{"formula": "CrRuF8", "sg": "P-1", "xc": "r2SCAN+U+rVV10", "bulk modulus [GPa]": 30}
{"formula": "Co3Ni", "sg": "Pm-3m", "xc": "DFT-r2SCAN", "bulk modulus [GPa]": 213}
{"formula": "MgHgS2", "sg": "Pna21", "xc": "r2SCAN+rVV10", "bulk modulus [GPa]": 61}
{"formula": "HgNi6O7", "sg": "P-3m1", "xc": "r2SCAN+U", "bulk modulus [GPa]": 189}
{"formula": "MgSe", "sg": "Pnma", "xc": "DFT-r2SCAN", "bulk modulus [GPa]": 25, "measured": "MgSe (Fm-3m): bulk modulus = 62.8 GPa (powder, energy-dispersive X-ray diffraction under pressure)"}
{"formula": "NaMgScTeO6", "sg": "P21", "xc": "DFT-r2SCAN", "bulk modulus [GPa]": 140}
{"formula": "GaMnPd", "sg": "P6_3/mmc", "xc": "DFT-r2SCAN", "bulk modulus [GPa]": 131}
{"formula": "BCo", "sg": "R-3m", "xc": "DFT-r2SCAN", "bulk modulus [GPa]": 232}
{"formula": "Ag2BiIO6", "sg": "P-1", "xc": "r2SCAN+rVV10", "bulk modulus [GPa]": 76}
{"formula": "Cu2O4Y", "sg": "C2/c", "xc": "r2SCAN+U", "bulk modulus [GPa]": 173}
{"formula": "PbSnSr", "sg": "P2/m", "xc": "r2SCAN+rVV10", "bulk modulus [GPa]": 38}
{"formula": "AlCo2U2", "sg": "Immm", "xc": "DFT-r2SCAN", "bulk modulus [GPa]": 116}
{"formula": "Mn3NZr3", "sg": "Fd-3m", "xc": "DFT-r2SCAN", "bulk modulus [GPa]": 113}
{"formula": "AlB2-type B2Sc", "xc": "DFT-r2SCAN", "bulk modulus [GPa]": 196, "measured": "bulk modulus = 196 GPa (powder, high-pressure X-ray diffraction)"}
{"formula": "Ca3Al2Si3O12", "sg": "Ia-3d", "xc": "DFT-r2SCAN", "bulk modulus [GPa]": 171, "measured": "bulk modulus = 166.9 GPa (grossular, 298 K, isothermal, Reuss, from equation of state)"}
{"formula": "H6LiMgRh", "sg": "F-43m", "xc": "DFT-r2SCAN", "bulk modulus [GPa]": 59}